DFT-PBEsol predicts that Ir2NiCuAl4 (Cmmm) (uniaxial strain ∥ [010]: +2.4%) has a V/N of 13.0 Å^3/atom. PET-MAD-S 1.6+D3(BJ) (machine-learned potential) predicts that LiGaSiO4 (C2/m) (at 8 GPa) has a V/N of 8.8 Å^3/atom. When LiGaSiO4 (R3) at ambient pressure is measured, the volume is 11.64 Å³/atom (diffraction). MACE-MPA-0 (machine-learned potential) predicts that YFeO3 (P63/mmc) (+1.5% biaxial strain in the (0001) plane) (remark: not the ground state) has a V/N of 13.4 Å^3/atom. Experimentally, unstrained YFeO3 (Pnma) has a volume of 11.19 Å³/atom (diffraction). CHGNet 0.3.0 (machine-learned potential) gives La2FeAlO6 (P4/mmm) (external pressure of 5 GPa) a V/N of 11.4 Å^3/atom.